We ran r2SCAN on Al₃Co₄Fe (space group P4/mmm) and found that its volume is 11.4 Å³ per atom. We ran r2SCAN on ScYH₂O₂ (space group P4̄m2) and found that its volume is 11.0 Å³ per atom. When TaLuPbSrO₆ (space group P2₁) is calculated with r2SCAN, the volume is 14.1 Å³ per atom. When K₂Ge₂S₅·H₂O (space group P1) is calculated with r2SCAN, the volume is 24.7 Å³ per atom. We ran r2SCAN on AuPt₅Ba₂ (space group P2/m) and found that its volume is 25.1 Å³ per atom. We ran HSE06 on LaPaO4 (space group P4/mmm) and found that its volume is 13.8 Å³ per atom. We ran r2SCAN on LaMn3 (space group Pm) and found that its volume is 21.2 Å³ per atom. We ran r²SCANh on Ta₂Lu₃NaRb₄O₁₂ (space group C2) and found that its volume is 16.6 Å³ per atom. When GaIn₄ (space group I4/m) is calculated with r²SCAN+rVV10, the volume is 24.2 Å³ per atom. When CuKS₂ (space group C2/c) is calculated with r2SCAN, the volume is 27.1 Å³ per atom. When PN₂H (space group P2₁2₁2₁) is calculated with r²SCAN+rVV10, the volume is 9.5 Å³ per atom. When SrAl2GeO6 (space group R-3) is calculated with r2SCAN, the volume is 12.3 Å³ per atom. When VRuO₄ (space group I4₁md) is calculated with r2SCAN, the volume is 10.1 Å³ per atom. We ran r2SCAN on AlMgB₄ (space group Cmmm) and found that its volume is 9.3 Å³ per atom. We ran revTPSS on Fe₅Si₃ (space group Cmmm) and found that its volume is 10.3 Å³ per atom. Measurements on Fe5Si3 (P63/mcm) find a volume of 11.58 Å³/atom (diffraction). When FeGa₂P₃O₁₂ (space group Cmcm) is calculated with r²SCAN+U, the volume is 10.5 Å³ per atom. We ran r2SCAN on AlBO₃ (space group P2₁/c) and found that its volume is 7.7 Å³ per atom. Experimentally, AlBO3 (R-3c) has a volume of 7.91 Å³/atom (diffraction). When PdMg₂Sb (space group F4̄3m) is calculated with r2SCAN, the volume is 19.6 Å³ per atom. We ran HSE06 on MgBeMn2Ga4Mo3O16 (space group P3m1) and found that its volume is 10.6 Å³ per atom. We ran HSE06 on PtCa₂H₂ (space group I4/mmm) and found that its volume is 16.3 Å³ per atom. When AlLiSi₂N₄ (space group Pc) is calculated with r2SCAN, the volume is 9.7 Å³ per atom. When MgSr₂SbO₆ (space group Fm3̄m) is calculated with r2SCAN, the volume is 12.8 Å³ per atom. When Be₂B₂O₅ (space group C2) is calculated with r2SCAN, the volume is 7.1 Å³ per atom. When TaHoF₈ (space group Cccm) is calculated with r2SCAN, the volume is 16.6 Å³ per atom.